Calculated properties

Crystal & Space group & System & lab value & Method & Remark & Result \\
\hline
RbSCN & #8 & - & - & r2SCAN+rVV10 & - & calculated lowest direct bandgap 4.61 eV \\
Lu$_2$OH$_2$I$_2$ & #160 & - & - & r2SCAN with spin-orbit coupling & - & r²SCAN spin-splitting energy ΔE at the CBM 0.000 meV; uniaxial share of the spin texture around the valence band maximum, calculated with r2SCAN 50 %; r2SCAN spin splitting at the valence band maximum 11 meV; r2SCAN Rashba coefficient α$_R$ at the CBM 0.01 eV Å; Rashba parameter at the VBM (r2SCAN) 0.18 eV Å \\
TaSiS & P4/nmm & - & - & r2SCAN & - & ρ 8.58 g/cm^3; cohesive energy per atom 5.87 eV per atom; electronic DOS g(E$_F$) 0.382 per eV per atom \\
Li$_3$N$_3$Cl$_2$ & #12 & compare: mixture & - & LDA against the same mixture & - & E(compound) − E(competing-phase mixture) in DFT-LDA 21 meV per atom \\
Hf$_2$SrRaO$_6$ & #63 & - & - & r2SCAN & - & ε$_∞$ 4.25; min ω$_{opt}$(Γ) 54 cm-1; maximum zone-center phonon frequency with LO-TO splitting 814 cm-1; mean polar phonon frequency 84 cm-1 \\
Cd$_3$K$_2$GeP$_4$ & #8 & - & - & r2SCAN+rVV10 & - & total magnetic moment per atom 0.00 Bohr magnetons per atom \\
Pb2Sc2O5 & Pbam & - & - & r2SCAN & - & volume per atom 14.8 Å3/atom \\
InBiS$_2$Cl$_2$ & #11 & - & - & r2SCAN & or more & maximum eigenvalue of the hole effective-mass tensor 50 m_e \\
TlNaO & #62 & - & - & r2SCAN+rVV10 & - & ρ 7.02 g/cm^3; cohesive energy per atom 3.21 eV per atom \\
IrTh & #62 & - & - & PBEsol, quasi-harmonic to first order & - & PBEsol coefficient of linear thermal expansion (CLTE) at 300 K, averaged over the three axes 6.4 ppm/K; PBEsol mean coefficient of linear thermal expansion (CLTE) between 300 and 1000 K 6.5 ppm/K; GGA-PBEsol mean Grüneisen coefficient at 300 K 1.45 \\
Ba$_2$AsCl & #194 & - & - & r2SCAN+rVV10 & - & bulk modulus K 29 GPa \\
NbInOF$_4$ & #14 & - & - & r2SCAN+rVV10 & - & ρ 4.51 g/cm^3; formation energy with respect to competing phases 10 meV per atom; cohesive energy per atom 5.14 eV per atom \\
BaSbO$_3$ & #225 & - & highest zone-centre phonon 672 cm⁻¹ (breathing-distorted cubic perovskite, powder, Raman scattering) & r2SCAN & without LO-TO splitting & highest optical phonon frequency at Γ 611 cm-1 \\
GaGeP & #31 & - & - & an optimally tuned hybrid with spin-orbit coupling & - & calculated energy gap 1.26 eV \\
GaInTe$_5$ & #82 & gap: own, wavelength: 589, thickness: 500 & - & r2SCAN+rVV10 with independent particles and r2SCAN+rVV10's gap, where absorption reaches 1 per μm & - & photon energy at α = 1 × 10⁴ cm⁻¹ 1.29 eV \\
VKBr$_6$ & #82 & - & - & r2SCAN+rVV10 & - & formation energy -1.03 eV per atom \\